DFT results

At the DFT-PBEsol level, Cd substituting for Au in Lu2Au2In in P4/mbm (1 in 12) shows a density of states within about 0.4 eV of the Fermi level of 0.519 states/eV per atom.
At the DFT-r2SCAN level, a neutral Ga vacancy (site 5 of 6) in Ga6N2PAs3 in P1 (24-atom cell, from the pure elements) shows a formation energy of 3.1 eV.
At the DFT-PBEsol level, Ti2GeO6 in #15 shows a computed band gap of 3.8 eV.
According to optB88-vdW, the (010) face of cupric molybdate-III (t_film = 9.7 Å) (remark: not the ground state) has a computed band gap of 0.0 eV.
At the DFT-HSE06 level, the (100) face of AlCsH2 in #63 (t_film = 14.8 Å) shows a distance between the film's outermost nuclei of 14.31 Å and a shortest distance between two atoms of 1.659 Å.
According to DFT-PBEsol, the (010) face of Al2GaInP2Sb2 in #8 (t_film = 8.3 Å) has an ionization energy of 4.7 eV.
According to SG4, Bi(Sn) (site 2 of 3) in SnGeTe2 in #5 (1/9 substitution) (remark: doubtful: it includes the strain energy of another functional's geometry) has a substitution energy of 0.5 eV.
According to DFT-HSE06, V(Ga)^{0} (next to 5 Au) in Ga2Au3Y in #2 (24-atom supercell) has a density of states within about 0.4 eV of the Fermi level of 0.327 states/eV per atom.
According to r²SCAN+SOC, the (10-10) face of Ru3Sc3BP2 in #189 (t_film = 11.3 Å) (remark: doubtful: it includes the strain energy of another functional's geometry) has a surface energy of 2.2 J/m2.
At the r²SCAN+rVV10 level, Co(Nb) in Cr3Si-type RhNb3 (1/24 substitution) shows a density of states within about 0.4 eV of the Fermi level of 0.858 states/eV per atom.
According to DFT-r2SCAN, CoIr2Cu3Al3 in Fmm2 has a computed band gap of 0.0 eV.
At the HSE06+BSE level, Mg2Zn3SSe4 in P1 shows a refractive index at 589 nm with excitons of 2.645.
At the DFT-PBEsol level, V(Sn)^{0} (site 2 of 3) in Sn3Si13 in #160 (48-atom supercell) shows a computed gap between filled and empty levels of 0.000 eV.
According to r²SCAN+rVV10, Br(S) (next to 3 Mo) in MoWSTe3 in #156 (1/6 substitution) has a lattice constant a of 3.455 Å, a lattice constant c of 27.65 Å, a mean distance from the doped site to its 3 nearest neighbours of 2.689 Å and a change in volume per atom of 0.958 %.
According to r²SCAN+rVV10, the (10-10) face of Ga3In2NiY3 in #189 (t_film = 12.3 Å) has a density of states within about 0.2 eV of the Fermi level of 0.517 states/eV per atom.
At the r²SCAN+D3(BJ)-ATM level, Ra2TeF2 in #139 shows a mean electron effective mass of 0.66 m_e.
According to HISS, the (100) face of Pb4SSe3 in #11 (t_film = 8.6 Å) has a computed smallest direct gap of 1.923 eV.
According to DFT-r2SCAN, In3ZnBa6Ge4 in #5 has a formation energy of -0.6 eV/atom.
At the PET-MAD-S 1.6 (machine-learned potential) level, the (11-20) face of Rb4SSe in #166 (t_film = 5.5 Å) shows a surface energy of 0.2 J/m2.
At the DFT-HSE06 level, ULi4O5 in #87 shows a computed band gap of 4.1 eV.
According to DFT-r2SCAN, C(N) (next to 1 Hf and 5 Zr) in Zr2Hf3N5 in #139 (1/25 substitution) has a density of states within about 0.4 eV of the Fermi level of 0.312 states/eV per atom.
At the r²SCAN+SOC level, boron substituting for zinc in CdHg2ZnS4 in I-42m, #121 (1 of 4 replaced) shows a substitution energy of 2.5 eV.
According to DFT-r2SCAN, the (001) surface of UTcC2 in Pnma (5.5 Å film) has a work function of 4.8 eV.
At the HSE12s+SOC level, La2Al4Sn3Si in Amm2 shows a density of states within about 0.4 eV of the Fermi level of 0.495 states/eV per atom.
According to PET-OMat-S (machine-learned potential), a neutral Se-on-S antisite (site 2 of 4) in Hf3TaS4Se4 in Cm (24-atom cell, from the pure elements) (remark: doubtful: it includes the strain energy of another functional's geometry) has a formation energy of 0.5 eV.
According to DFT-PBEsol, V(S)^{0} in Cu3TiS4 in #121 (32-atom supercell) has a density of states within about 0.4 eV of the Fermi level of 0.545 states/eV per atom.
According to DFT-r2SCAN, GaZnAg in #107 has a volume of 16 Å³/atom.
According to DFT-r2SCAN, As(Ge) in Si4C3Ge in #38 (1/4 substitution) has a lattice constant a of 3.151 Å, a lattice constant b of 6.658 Å, a lattice constant c of 9.461 Å, a mean distance from the doped site to its 4 nearest neighbours of 2.264 Å and a change in volume per atom of -1.537 %.
As measured, AgAlS2 (I-42d) has a band gap of 3.19 eV (the energy of the direct band-edge exciton, at 300 K, by thermoreflectance spectroscopy, on a single crystal). According to DFT-HSE06, the (100) face of silver thioaluminate in #33 (t_film = 13.2 Å) has a computed band gap of 2.9 eV.
At the DFT-PBEsol level, a neutral Ga-on-Bi antisite in Ca2GaBi4 in I4/mmm (28-atom cell, from the pure elements) shows a formation energy of 0.6 eV.
At the PET-OMat-S (machine-learned potential) level, V(Sn)^{0} in SnMoTi in #139 (supercell size: 30 atoms, reference: pure elements) shows a formation energy of 1.6 eV.
At the MACE-MPA-0 (machine-learned potential) level, V(Na)^{0} in Mg2NaRbP2 in #99 (supercell size: 24 atoms, reference: pure elements) shows a formation energy of 0.9 eV.